[DFT (r2SCAN)] Co2Ge2NbSi2Y (Immm): magnetic moment per atom = 0.00 μB/atom
[DFT-PBE] H-phase AlCTi2: D_calc = 4.00 g/cm^3, energy above the lowest-energy combination of other phases = -19 meV atom⁻¹, crystal binding energy relative to isolated atoms = 6.18 eV per atom, total density of states (TDOS) at EF = 0.33 per eV per atom; vs measured: density = 4.11 g/cm³
[r2SCAN+rVV10] InK2LiP2 (Ibam): volume = 24.8 A^3/atom
[DFT (r2SCAN)] FeRuAl2 (I4/mmm): largest site-resolved magnetic moment = 1.84 Bohr magnetons, magnetization = 0.00 T, absolute spin polarisation at the Fermi level = 0.0 %, magnetic energy difference ΔE = E_other − EFM (lowest-energy other order) = -50.5 meV per magnetic atom
[r2SCAN, of the electrons alone] BN (Imm2): birefringence = 0.441, real part of the refractive index = 1.832; vs measured: BN (4-coordinated): refractive index = 2.117 (at 589 nm); BN (hexagonal layered (hBN), P63/mmc): size of the birefringence = 0.9 (single crystal, at 250 nm, optically negative, imaging spectroscopic ellipsometry)
[r2SCAN+rVV10] CaInSe (P4/nmm): magnetic moment per atom = 0.00 μB/atom
[r2SCAN+rVV10] Rb2BiSbTe4 (P2/m): volume = 37.6 A^3/atom
[DFT (r2SCAN)] F5Na3 (P-3m1) (remark: without LO-TO splitting): highest-frequency Γ mode without LO–TO splitting = 623 cm-1
[DFT (r2SCAN)] AgO2Tl3 (Ibam): D_calc = 9.12 g/cm^3, energy above the lowest-energy combination of other phases = 253 meV atom⁻¹, crystal binding energy relative to isolated atoms = 2.80 eV per atom, total density of states (TDOS) at EF = 0.02 per eV per atom
[HSE06+D3] WSe2 (P63/mmc): enthalpy of formation = -0.64 eV per atom; vs measured: formation enthalpy = -185.3 kJ/mol, or -0.6402 eV/atom (298 K)
[r2SCAN, averaged at 300 K] CsSnI3 (Pmmm): ⟨mh*⟩ = 0.291 m_e
[hybrid DFT (HSE06)] CaCuP (P63/mmc): computed Eg = 0.41 eV; vs measured: CaCuP (hexagonal, planar Cu-P sheets, P63/mmc): optical gap = 2.5 eV (film, optical transmission and reflection)